First-principles data

When GaBP$_{2}$ [P$\bar{4}$m2] (biaxial ε$_{∥}$ = -3%, (001) plane) is calculated with r²SCAN, the volume is 15.0 Å³ per atom.

When Mn (manganese metal) [Fmmm] (under 15 GPa pressure) is calculated with MEAM (force field), the volume is 11.4 Å³ per atom. Experiment gives Mn (I-43m) at ambient pressure a volume of 12.21 Å³/atom (298 K, diffraction).

When Ni (nickel) is calculated with revPBE, the volume is 11.1 Å³ per atom. Experiment gives Ni (Fm-3m) a volume of 10.94 Å³/atom (293 K, diffraction).

We ran r²SCAN on Cs2LiSbI6 [#225] (external pressure of 3 GPa) and found that its volume is 37.7 Å³ per atom.

When ruthenium nickel silicide (Ru$_{2}$NiSi$_{6}$) [I4/mmm] is calculated with GGA-PBEsol, the volume is 14.2 Å³ per atom.

We ran PET-OMAD-S (machine-learned potential) on Y$_{2}$O$_{3}$ (yttria) [R$\bar{3}$c] (biaxial ε$_{∥}$ = -0.75%, (0001) plane) and found that its volume is 14.1 Å³ per atom. In experiments on unstrained Y2O3 (Ia-3), the volume is 14.90 Å³/atom (295 K, diffraction).

When otavite (cadmium carbonate) [R$\bar{3}$c] (biaxial ε$_{∥}$ = +1.5%, (0001) plane) is calculated with rVV10, the volume is 11.9 Å³ per atom. Experimentally, unstrained CdCO3 (R-3c) has a volume of 11.39 Å³/atom (diffraction).

We ran GGA-PBEsol on aluminum gallium nitride (AlGaN$_{2}$) [P3m1] and found that its volume is 11.2 Å³ per atom.

We ran rev-vdW-DF2 on Sn$_{4}$C$_{3}$Ge [P3m1] (under 4 GPa pressure) and found that its volume is 18.3 Å³ per atom.

We ran GGA-PBE on Mo2W3 [C2/m] and found that its volume is 15.9 Å³ per atom.

When lanthanum iron aluminum oxide (La$_{3}$FeAl$_{2}$O$_{9}$) [P4/mmm] (biaxial ε$_{∥}$ = -3%, (001) plane) is calculated with MACE-MPA-0 (machine-learned potential), the volume is 11.1 Å³ per atom.

We ran GGA-PBE on AlB$_{5}$N$_{6}$ [P31m] and found that its volume is 6.6 Å³ per atom.

We ran GGA-PBEsol on indium gallium aluminum nitride (InGa$_{3}$Al$_{2}$N$_{6}$) [Cm] (+1% [010] uniaxial strain) and found that its volume is 11.7 Å³ per atom.

When TiSn$_{3}$S$_{7}$Te [R3m] is calculated with GGA-PBE, the volume is 24.8 Å³ per atom.

We ran r²SCAN on SnSi$_{4}$C$_{5}$ [Cm] (+1% [010] uniaxial strain) and found that its volume is 11.4 Å³ per atom.

When strontium zirconium titanium oxide (Sr$_{3}$ZrTi$_{2}$O$_{9}$) [P4/mmm] (biaxial ε$_{∥}$ = +2%, (110) plane) is calculated with GGA-PBEsol, the volume is 13.0 Å³ per atom.